Calculations on MgBaB2O5 (space group C2, #5) with AK13 (remark: doubtful) yield a mean electron effective mass of 2.07 electron masses.
Calculations on SnHfSSe3 (space group P3m1, #156) (at a pressure of 1 GPa) with HSE06+D3 yield a change in volume of -4.061 %.
With DFT-r2SCAN, we obtain for WNb2HfP4 (space group Pmm2, #25) (remark: doubtful) an electron-phonon coupling constant λ of 0.362 and an electrons' mean free path at 300 K of 7.174 nm.
Calculations on Hg3CdTe4 (space group Pmm2, #25) with PBE0 yield a volume of 35 Å³ per atom.
Calculations on barium iron tantalate (space group Fm-3m, #225) with HISS (remark: not the ground state) yield a net magnetic moment of 0.5 μB per atom.
With r2SCAN+SOC, we obtain for Al2TiW5 (space group P-4m2, #115) a density of states within about 0.2 eV of the Fermi level of 0.422 states/eV per atom.
Calculations on Fe2PtPd (space group P4/mmm) (+2.4% biaxial strain in the (001) plane) with DFT (LDA) yield a density of states within about 0.2 eV of the Fermi level of 0.754 states/eV per atom, a mean Fermi velocity of 3.971 10⁵ m/s, a spin polarisation near the Fermi level of -40.00 %, a largest spin moment on one atom of 2.755 μB, an energy relative to the unstrained cell of 12.70 meV/atom and a mean in-plane stress, positive in tension of 6.523 GPa.
Calculations on D022 TaPd3 (space group I4/mmm) (+1.5% biaxial strain in the (001) plane) with DFT-PBEsol yield a volume of 15 Å³ per atom. Measurements on unstrained TaPd3 (I4/mmm) find a volume of 15.01 Å³/atom (diffraction).